Simulation summary

We ran HISS on tetragonal Ga2GeSe (I-42d, tetragonal) and found that its calculated minimum direct band gap is 1.442 eV.
When the rhombohedral AlCdSbS(11-20) surface (R3m, rhombohedral) (10.6 Å film) is calculated with r²SCAN, the calculated minimum direct band gap is 1.514 eV.
When TiSnPtS6 (Cm) is calculated with r2SCAN+SOC, the calculated minimum direct band gap is 1.124 eV.
We ran HSE on the trigonal GaSiO3(10-10) surface (P-31m, trigonal) (8.1 Å film) and found that its calculated minimum direct band gap is 4.570 eV.
When a freestanding sheet of orthorhombic NbO2I (Pnma, orthorhombic) (2 layers) is calculated with r2SCAN+rVV10, the calculated minimum direct band gap is 1.281 eV.
As measured, bulk MgMoO4 (C2/m) has a band gap of 4.97 eV (single crystal, optical absorption edge). When the wolframite-type magnesium molybdate(001) surface (7.3 Å film) is calculated with TM, the calculated minimum direct band gap is 2.792 eV.
We ran GGA-PBEsol on the orthorhombic CsO2Cl(100) surface (Cmcm, orthorhombic) (12.9 Å film) and found that its calculated minimum direct band gap is 2.388 eV.
When the rhombohedral Zn2CdS3(11-20) surface (R3m, rhombohedral) (3.9 Å film) is calculated with r2SCAN+D4, the calculated minimum direct band gap is 3.082 eV.
In experiments on bulk GaP (zincblende, F-43m), the smallest direct gap is 2.78 eV (300 K, at zone centre). We ran HSE12 on the (001) face of tetragonal GaP (gallium(III) phosphide) (P4_2/mnm, tetragonal) (7.7 Å film) and found that its calculated minimum direct band gap is 2.648 eV.
When a (100) slab of MgRb2HF3 (about 10 Å thick ({100} on the underlying tetragonal axes), with Tl for the outermost Rb) is calculated with HSE, the calculated minimum direct band gap is 3.645 eV.
We ran evGW0@r2SCAN on orthorhombic MgCaGe (Pnma, orthorhombic) and found that its calculated minimum direct band gap is 0.500 eV.
We ran HSE on the rhombohedral ZnHgS2(11-20) surface (R3m, rhombohedral) (7.9 Å film) and found that its calculated minimum direct band gap is 2.366 eV.